First-principles data

According to optPBE-vdW, Sr2Ca2Zn3 (No. 166) has a mean atomic volume of 31.1 Å3/atom. According to DFT (PBEsol), Sc2Al3Si2 (C2/m) has a mean atomic volume of 16.7 Å3/atom. At the DFT (PBEsol) level, SnGe3SeSTe2 (No. 6) shows a mean atomic volume of 24.6 Å3/atom. At the r2SCAN meta-GGA level, paramontroseite VO2 shows a mean atomic volume of 10.5 Å3/atom. In the lab, it shows a volume of 11.21 Å³/atom (diffraction). At the PET-MAD-S 1.6 (machine-learned potential) level, Y2Pd3Pt3Si (No. 1) shows a mean atomic volume of 17.6 Å3/atom. At the r2SCAN meta-GGA level, Ba3Zn2NiO6 (No. 5) shows a mean atomic volume of 16.7 Å3/atom. According to HSE06 hybrid DFT, ordered Mg0.75Zn0.25Se (No. 121) has a mean atomic volume of 25.5 Å3/atom. At the r2SCAN+SOC level, BaAgZn2 (No. 160) shows a mean atomic volume of 25.6 Å3/atom. According to PET-MAD-S 1.6 (machine-learned potential), La2GaAl4Si (No. 38) has a mean atomic volume of 21.6 Å3/atom. At the r2SCAN meta-GGA level, Ta4TiNb4 (Fmmm) shows a mean atomic volume of 17.9 Å3/atom. At the DFT (PBEsol) level, Pt2CuAgBi4 (No. 10) shows a mean atomic volume of 22.8 Å3/atom. At the r2SCAN meta-GGA level, TiWGe2Si2 (No. 22) shows a mean atomic volume of 14.6 Å3/atom. At the r2SCAN meta-GGA level, BeH2 (No. 122) shows a mean atomic volume of 8.1 Å3/atom. Measurements on BeH2 (Ibam) find a volume of 8.09 Å³/atom (diffraction). At the r2SCAN meta-GGA level, CrPt5 (No. 65) shows a mean atomic volume of 15.0 Å3/atom. According to DFT (PBEsol), AgAu5Cu10 (No. 71) has a mean atomic volume of 13.7 Å3/atom. At the r2SCAN+D3(BJ) level, In2PSb (I-42d) shows a mean atomic volume of 29.6 Å3/atom. At the DFT (PBEsol) level, Mg2HgZnSe4 (Cm) shows a mean atomic volume of 25.9 Å3/atom. At the HSE06 hybrid DFT level, Pb2Ta15O32 (No. 148) shows a mean atomic volume of 12.8 Å3/atom. According to DFT (PBEsol), Ir2Ni5Ga (No. 69) has a mean atomic volume of 11.7 Å3/atom. At the r2SCAN meta-GGA level, OsRh4 (No. 12) shows a mean atomic volume of 13.8 Å3/atom. According to DFT (PBEsol), Ba2ScBiO6 (No. 148) has a mean atomic volume of 14.6 Å3/atom. According to r2SCAN meta-GGA, MoRuAl (I4mm) has a mean atomic volume of 14.2 Å3/atom. At the DFT (PBEsol) level, Co3CuAl4 (No. 10) shows a mean atomic volume of 11.9 Å3/atom. At the HSE06 hybrid DFT level, BaSrIrAl (Cm) shows a mean atomic volume of 35.1 Å3/atom. At the DFT (PBEsol) level, Pd4Se (No. 43) shows a mean atomic volume of 15.4 Å3/atom. At the r2SCAN meta-GGA level, Co5Ni4Ag3 (No. 8) (remark: doubtful: it relaxed to a cell whose proportions differ from the given one's by over 8%) shows a mean atomic volume of 12.6 Å3/atom. According to DFT (PBEsol), Mg2Zn5Hg3S6Se4 (No. 5) has a mean atomic volume of 22.9 Å3/atom. At the DFT (PBEsol) level, MgCd2ZnTe2S2 (No. 35) shows a mean atomic volume of 27.2 Å3/atom. At the HSE06 hybrid DFT level, CsO4Br (I41/amd) shows a mean atomic volume of 21.1 Å3/atom. Experiment gives it a volume of 20.42 Å³/atom (diffraction). According to Stillinger-Weber (force field), Hg2Zn3SeTe4 (No. 8) has a mean atomic volume of 29.3 Å3/atom. According to r2SCAN meta-GGA, Ba6SiGeO2 (I-42m) has a mean atomic volume of 30.8 Å3/atom. At the PET-OMAD-S (machine-learned potential) level, InSnGaTe3 (No. 42) shows a mean atomic volume of 28.2 Å3/atom.